DD-r2SCANH with spin-orbit coupling gives monoclinic Cu<sub>2</sub>CdSiTe<sub>2</sub>S<sub>2</sub> (C2, monoclinic) a theoretical band gap of 1.6 eV.
r2SCAN+rVV10 gives PrAg2Sn2 (I4/mmm) (remark: 4f levels left out) a theoretical band gap of 0.0 eV.
hybrid DFT (HSE06) gives CaMg2N2 (P-3m1) a theoretical band gap of 3.3 eV. In experiments on it, the band gap is 3.2 eV (trigonal P-3m1, powder, 300 K, diffuse reflectance).
r2SCAN+rVV10 predicts that orthorhombic BiTa<sub>3</sub>O<sub>9</sub> (Pnma, orthorhombic) has a theoretical band gap of 3.3 eV.
hybrid DFT (HSE06) gives orthorhombic Sr<sub>3</sub>CrO<sub>6</sub> (Cmc2<sub>1</sub>, orthorhombic) a theoretical band gap of 1.3 eV.
hybrid DFT (HSE06) gives orthorhombic SrTa<sub>2</sub>O<sub>6</sub> (Pbcn, orthorhombic) a theoretical band gap of 6.1 eV. In experiments on SrTa2O6 (Pnma), the band gap is 4.4 eV (powder, diffuse-reflection absorption spectroscopy).
hybrid DFT (HSE06) predicts that tetragonal LaBiO<sub>2</sub>I<sub>2</sub> (P4mm, tetragonal) has a theoretical band gap of 2.3 eV.
r2SCANh gives hexagonal In<sub>2</sub>BP<sub>3</sub>O<sub>12</sub> (P6<sub>3</sub>/m, hexagonal) a theoretical band gap of 5.9 eV.
hybrid DFT (HSE06) gives BiGaSe3 (P21/m) a theoretical band gap of 1.5 eV.
DD-RSH-CAM with spin-orbit coupling predicts that chalcopyrite CuGaTe<sub>2</sub> has a theoretical band gap of 1.4 eV. Experiment gives it a band gap of 1.2 eV.
HSE06 with spin-orbit coupling gives CuMg2GaTe4 (I-42m) a theoretical band gap of 1.7 eV.
G0W0 with spin-orbit coupling gives monoclinic GaAlS<sub>3</sub> (Cc, monoclinic) a theoretical band gap of 4.0 eV.
DFT (r2SCAN) gives Zr2CS MAX phase (P63/mmc) a theoretical band gap of 0.0 eV. As measured, Zr2CS (P63/mmc) has a band gap of 0 eV (211 MAX phase, hexagonal, metallic, no gap).
hybrid DFT (HSE06) predicts that trigonal BiCuTe<sub>2</sub> (P3m1, trigonal) (remark: without spin-orbit coupling) has a theoretical band gap of 1.0 eV.
hybrid DFT (HSE06) gives orthorhombic Te<sub>2</sub>SeO<sub>7</sub> (Pmn2<sub>1</sub>, orthorhombic) a theoretical band gap of 4.5 eV.
hybrid DFT (HSE06) predicts that wurtzite MgTe has a theoretical band gap of 3.3 eV. Measurements on it find a band gap of 3.49 eV (β, wurtzite, direct).
hybrid DFT (HSE06) predicts that MgScAlO4 (R3m) has a theoretical band gap of 6.2 eV.
hybrid DFT (HSE06) gives orthorhombic RbCu<sub>5</sub>S<sub>3</sub> (Pmma, orthorhombic) a theoretical band gap of 1.1 eV.
an optimally tuned hybrid with spin-orbit coupling predicts that cubic ZnTe (F-43m, cubic) has a theoretical band gap of 2.3 eV. Experimentally, it has a band gap of 2.39 eV (2 K).
hybrid DFT (HSE06) predicts that triclinic Rb<sub>2</sub>Pb<sub>2</sub>Pt<sub>2</sub>O<sub>7</sub> (P-1, triclinic) has a theoretical band gap of 2.7 eV.
hybrid DFT (HSE06) gives triclinic Cu<sub>2</sub>ZnSiTeSe<sub>3</sub> (P1, triclinic) a theoretical band gap of 1.8 eV.
DFT (r2SCAN) predicts that tetragonal Ti<sub>3</sub>Zn<sub>2</sub>Al<sub>2</sub> (I4/mmm, tetragonal) has a theoretical band gap of 0.0 eV.
DFT (r2SCAN) gives Fe4CoB2P (I4/mcm) a theoretical band gap of 0.0 eV.
TASK predicts that corundum-type In<sub>2</sub>O<sub>3</sub> (R-3c, rhombohedral) has a theoretical band gap of 2.8 eV. When it is measured, the optical gap is 3.7 eV (corundum (α)).